Calculated properties

compound; space group; system; expt.; method; remark; work function [eV]
(100)-oriented NbPd₄ surface; No. 87; 12.5 Å film; -; WC; -; 4.27
(11-20)-oriented YNiCuZn surface; No. 160; 4.1 Å film; -; HSE; -; 3.91
(10-11)-oriented Ta₆Al₇ surface; No. 166; 13.1 Å film; -; r²SCAN; -; 4.00
(100)-oriented TaW₆ surface; No. 139; 7.9 Å film; -; HSE; -; 4.13
(100)-oriented Mg₄RhCu surface; No. 97; 6.3 Å film; -; rMS-RPBEl; -; 3.29
(10-10)-oriented ReB2-type RuB₂ surface; -; 5.0 Å film; -; r²SCAN; -; 4.94
(100)-oriented Zr₂Si surface; No. 139; 7.7 Å film; -; r²SCAN; -; 3.48
TaPd₃; -; thin film exposing the (10-10) face, about 14 Å thick ({10-10} on the underlying hexagonal axes); -; GGA-PBEsol; -; 4.88
(010)-oriented Sc₆SiSe₅ surface; No. 12; 17.2 Å film; -; GGA-PBEsol; -; 3.10
(100)-oriented Rh₂InSn surface; No. 139; 6.5 Å film; -; rev-vdW-DF2; -; 4.73
MoNiB₂; -; thin film exposing the (001) face, about 13 Å thick (on the ordered crystal's own axes), with Ir for the outermost Ni; -; vdW-DF; -; 4.22
(001)-oriented Pt₄Ag surface; No. 12; 12.0 Å film; -; GGA-PBEsol; -; 5.79
(10-10)-oriented HfPdNiAl surface; No. 164; 10.8 Å film; -; GGA-PBEsol; -; 3.98
FeSi2; P4/mmm; (110) surface, 7.6 Å film; FeSi2 (Cmce): work function 4.7 eV (film, ultraviolet photoelectron spectroscopy); HISS; -; 4.91
MoRu2; P63/mmc; (0001) surface, 6.5 Å film; -; WC; -; 4.83
(001)-oriented Rh₂ZnIn₅ surface; No. 84; 3.6 Å film; -; r2SCAN+rVV10; -; 4.09
(10-10)-oriented Sc₂C surface; No. 164; 8.5 Å film; -; HSE; -; 2.79
YbIr; -; thin film exposing the (110) face, about 12 Å thick, with Co for the outermost Ir; -; r2SCAN+SOC; doubtful; 2.60
ScNi2Zn; P4/mmm; (110) surface, 11.0 Å film; -; TM; -; 4.18
(110)-oriented Sc₂HfIn surface; No. 123; 4.6 Å film; -; mBEEF; -; 3.73
CaLa₂P; -; thin film exposing the (11-20) face, about 8 Å thick (on the ordered crystal's own axes), with Ba for the outermost Ca; -; HSE12s+SOC; -; 2.58
(001)-oriented Ti₆C₂O surface; No. 136; 18.3 Å film; -; r2SCAN+D3(BJ)-ATM; -; 3.16
(100)-oriented TbNi₂B₂C surface; No. 139; 7.0 Å film; -; HSE12; -; 3.91
(0001)-oriented Mg₃YSc₃ surface; No. 176; 10.5 Å film; -; HSE; -; 3.82
BaVS₃; -; thin film exposing the (110) face, about 11 Å thick; -; r²SCAN; doubtful; 3.59
Cr₃CoTe₈; No. 12; 2D sheet, 2 layers; -; HSE12s; -; 5.67
(110)-oriented BaSrPdAg surface; No. 216; 16.2 Å film; -; MS1; -; 2.09
(110)-oriented Ir₈Cu surface; No. 139; 17.2 Å film; -; r²SCAN; -; 5.64
(10-10)-oriented Y₃AuAl₃Si₂ surface; No. 189; 6.0 Å film; -; r2SCAN+SOC; doubtful; 2.95
Mn2FeGe; F-43m; (110) surface, 6.0 Å film; -; GGA-PBEsol; doubtful; 4.72
(110)-oriented Sc₃PtNi₂ surface; No. 123; 9.0 Å film; -; BEEF-vdW; -; 3.69
(10-10)-oriented ZrCoC surface; No. 189; 15.4 Å film; -; HSE; doubtful: the cells may be in different spin or electronic states, so their differences needn't come from the stated change; 3.49